Task: estimate the PBEsol result for K3MoF6 (No. 225) (5 GPa) (remark: doubtful).
Answer: highest spin magnetic moment among all atomic sites 1.573 μB

Task: estimate the SCAN result for NbMo2CrN4 (No. 10) (remark: doubtful).
Answer: highest spin magnetic moment among all atomic sites 0.000 μB

Q: What does PBEsol give for MgCo2O3 (Cmc21)?
A: The highest spin magnetic moment among all atomic sites is 2.528 μB.

Q: What does PBEsol give for Cr2O3 (No. 167) (biaxially strained by +0.5% in the (0001) plane)?
A: The highest spin magnetic moment among all atomic sites is 2.445 μB, the total energy per atom referenced to zero strain is 0.273 meV atom⁻¹ and the average in-plane stress (tensile positive) is 1.177 GPa.
As measured, unstrained Cr2O3 (corundum, R-3c) has an ordered moment of 2.76 μB (for Cr, extrapolated to 0 K).

Task: estimate the PBE result for Cr2HF (No. 115) (remark: not the ground state; doubtful).
Answer: highest spin magnetic moment among all atomic sites 1.981 μB

Task: estimate the WC result for a two-dimensional structure of SnNiBr4.
Answer: highest spin magnetic moment among all atomic sites 1.397 μB

Task: estimate the PBEsol result for MnS2 (No. 58) (remark: not the ground state).
Answer: highest spin magnetic moment among all atomic sites 0.921 μB
When MnS2 (pyrite, Pa-3) is measured, the ordered moment is 5 μB (for Mn).

Task: estimate the LDA result for a two-dimensional structure of VSeTe.
Answer: highest spin magnetic moment among all atomic sites 0.605 μB

Task: estimate the PBE result for gaspéite (NiCO3).
Answer: highest spin magnetic moment among all atomic sites 1.628 μB
Experiment gives it an ordered moment of 1.9 μB (for Ni, at 4.5 K, by neutron diffraction, on a powder).

Q: What does PW91 give for Cr2AlGaO6 (No. 146) (remark: not the ground state)?
A: The highest spin magnetic moment among all atomic sites is 2.807 μB.

Q: What does r2SCAN give for MnCl2 (No. 12)?
A: The highest spin magnetic moment among all atomic sites is 4.515 μB.

Q: What does revPBE give for LiCoF4 (No. 14)?
A: The highest spin magnetic moment among all atomic sites is 3.042 μB.
Experiment gives LiCoF4 (P21/c) an ordered moment of 3.62 μB (for Co, at 2 K, by neutron diffraction, on a powder).

Q: What does PBE give for a two-dimensional structure of NiSnO2Cl2 (ε_xx = +1.5%, other strain components zero, x ∥ shortest lattice vector)?
A: The highest spin magnetic moment among all atomic sites is 1.551 μB, the total energy per atom referenced to zero strain is 1.770 meV atom⁻¹ and the uniaxial stress (tension positive) is 1.571 N/m.

Task: estimate the PBEsol result for Li3TiAl2O6 (No. 12).
Answer: highest spin magnetic moment among all atomic sites 0.841 μB

Task: estimate the PBE result for Zr4NiP (No. 124).
Answer: highest spin magnetic moment among all atomic sites 0.000 μB

Q: What does PBE give for ZrMnFe (No. 8)?
A: The highest spin magnetic moment among all atomic sites is 1.730 μB.

Q: What does PBE give for CoPd4C (No. 14)?
A: The highest spin magnetic moment among all atomic sites is 1.300 μB.

Q: What does r2SCAN give for RbMnO2 (No. 1)?
A: The highest spin magnetic moment among all atomic sites is 3.670 μB.

Task: estimate the LAK result for CuAu-I-type MnPd (sheared by +5.4% between the [100] and [001] axes).
Answer: highest spin magnetic moment among all atomic sites 4.114 μB
As measured, unstrained MnPd (CuAuI type, P4/mmm) has an ordered moment of 4.4 μB (for Mn, 298 K, neutron diffraction).

Q: What does PBE+U give for Fe2Co3O5 (No. 12)?
A: The highest spin magnetic moment among all atomic sites is 3.770 μB.

Q: What does PBE+U give for CaNiP2O7 (No. 2)?
A: The highest spin magnetic moment among all atomic sites is 1.830 μB.

Task: estimate the SCAN result for KTiOSe (No. 25).
Answer: highest spin magnetic moment among all atomic sites 0.888 μB

Q: What does PBE give for Lu2FeGa3 (No. 194)?
A: The highest spin magnetic moment among all atomic sites is 1.900 μB.

Task: estimate the PBE+U result for GdInOSe2 (P4/nmm).
Answer: highest spin magnetic moment among all atomic sites 6.850 μB

Task: estimate the PBE result for RuNbO4 (No. 65) (5 GPa) (remark: doubtful).
Answer: highest spin magnetic moment among all atomic sites 0.452 μB

Q: What does PBE+U give for LiAgV2F8 (Cmcm)?
A: The highest spin magnetic moment among all atomic sites is 1.920 μB.

Q: What does PBE give for Mn5CuSb2 (No. 140)?
A: The highest spin magnetic moment among all atomic sites is 3.190 μB.

Task: estimate the r2SCAN result for Cs3YV2O8 (No. 164).
Answer: highest spin magnetic moment among all atomic sites 0.000 μB

Q: What does PBEsol give for perovskite LuCrO3 (biaxially strained by +2% in the (001) plane) (remark: not the ground state)?
A: The highest spin magnetic moment among all atomic sites is 2.328 μB and the average in-plane stress (tensile positive) is 6.809 GPa.
In experiments on unstrained LuCrO3 (Pnma), the ordered moment is 2.51 μB (for Cr, 4.2 K).

Q: What does PBEsol give for σ-Ni2P2O7 (biaxially strained by +2% in the (001) plane) (remark: not the ground state)?
A: The highest spin magnetic moment among all atomic sites is 1.623 μB, the total energy per atom referenced to zero strain is 4.476 meV atom⁻¹ and the average in-plane stress (tensile positive) is 3.700 GPa.

Task: estimate the PBEsol result for a sheet of CrI3 (+0.75% biaxial strain in its plane).
Answer: highest spin magnetic moment among all atomic sites 2.929 μB, total energy per atom referenced to zero strain 0.512 meV atom⁻¹ and average in-plane stress σ_2D (+ tensile, − compressive) 0.252 N/m

Q: What does PBEsol give for LiFePO4 (No. 82) (ferromagnetic configuration)?
A: The highest spin magnetic moment among all atomic sites is 3.473 μB.
In experiments on LiFePO4 (olivine, Pnma), the ordered moment is 3.8 μB (for Fe, neutron diffraction).